DFT results

In the lab, CsLuCdTe3 (Cmcm) shows a volume of 36.40 Å³/atom (293 K, diffraction). When CsLuCdTe3 (Cmcm) is calculated with r²SCAN, the volume is 37.5 Å³/atom.
When LuAuCd (P-62m) is calculated with r²SCAN, the volume is 21.6 Å³/atom.
We ran r²SCAN on Tm2SeS2 (P1) and found that its volume is 26.1 Å³/atom.
When FrCsPdBr₄ (Aea2) is calculated with r2SCAN+rVV10, the volume is 36.4 Å³/atom.
In experiments on Cu2P2O7 (C2/m), the volume is 10.91 Å³/atom (diffraction). When β-Cu₂P₂O₇ is calculated with r²SCAN, the volume is 11.0 Å³/atom.
We ran r2SCAN+rVV10 on LaRhSi (P4/nmm) and found that its volume is 21.0 Å³/atom.
When Cs₂CuFeBr₆ (I4/mmm) is calculated with r2SCANh, the volume is 30.2 Å³/atom.
We ran GGA-PBE on RbCuZrSe₃ (Cmcm) and found that its volume is 26.2 Å³/atom.
When LuMoF₅ (P4/m) is calculated with r2SCAN+U, the volume is 21.2 Å³/atom.
When Rb₃Na₂Lu₅O₁₀ (R-3m) is calculated with r²SCAN, the volume is 14.9 Å³/atom.
Experiment gives TiO2 (P42/mnm) a volume of 10.41 Å³/atom (diffraction). We ran r2SCANh on TiO₂ (C2/m) and found that its volume is 13.6 Å³/atom.
We ran r²SCAN on NaTlPb₂F₆ (P3m1) and found that its volume is 17.6 Å³/atom.